We ran r²SCAN+rVV10 on BiInSe3 (R3m) and found that its cell volume per atom is 29.4 Å^3/atom.
We ran r²SCAN on rhombohedral SnP2S6 (R3, rhombohedral) and found that its cell volume per atom is 24.0 Å^3/atom.
We ran r²SCAN on Zn2PbAs2 (P-3m1) and found that its cell volume per atom is 22.2 Å^3/atom.
When tetragonal AgKSe (P4/nmm, tetragonal) is calculated with r²SCAN+rVV10, the cell volume per atom is 25.4 Å^3/atom. When AgKSe (P4/nmm) is measured, the volume is 25.84 Å³/atom (diffraction).
We ran r²SCAN+rVV10 on NaSnS (P-3m1) and found that its cell volume per atom is 28.9 Å^3/atom.
We ran r²SCAN on Tl2PbGeI6 (R3) and found that its cell volume per atom is 44.0 Å^3/atom.
When Li4Zn7Ge3P10 (C2) is calculated with r²SCAN+rVV10, the cell volume per atom is 17.5 Å^3/atom.
We ran r²SCAN on tetragonal V3P (I-4, tetragonal) and found that its cell volume per atom is 12.7 Å^3/atom.
When InHSeS (Cmc21) is calculated with r²SCAN+rVV10, the cell volume per atom is 21.1 Å^3/atom.
We ran r²SCAN on Hf2GeWN6 (R3) and found that its cell volume per atom is 12.3 Å^3/atom.
When cubic Zn2NiLi (Fm-3m, cubic) is calculated with r²SCAN, the cell volume per atom is 12.2 Å^3/atom.
When rhombohedral In2Tl3Cl7 (R3, rhombohedral) is calculated with optB86b-vdW, the cell volume per atom is 33.9 Å^3/atom.